First-principles data

formula, symmetry, system, experimental value, theory, result
Zr₃HfMg₂N₆, "C2/m, no. 12", "(010) surface plane, 14.3 Å film", -, PBEsol, DOS within ~0.2 eV of E_F 0.306 states/eV per atom
Ag₂BaGe₂, "Fmmm, no. 69", -, Ag2BaGe2 (I4/mmm): volume = 22.42 Å³/atom (diffraction), HSE06, V/N 23.2 Å³/atom
Ta2Nb2C3, R-3m, "(10-11) surface, 10.7 Å film", -, r²SCAN+SOC, calculated E_gap 0.00 eV
Zn₃AuNiPtZr₃, "P3, no. 143", "zirconium-site scandium (Sc_Zr), 1 in 9", -, r2SCAN, DOS within ~0.4 eV of E_F 0.577 states/eV per atom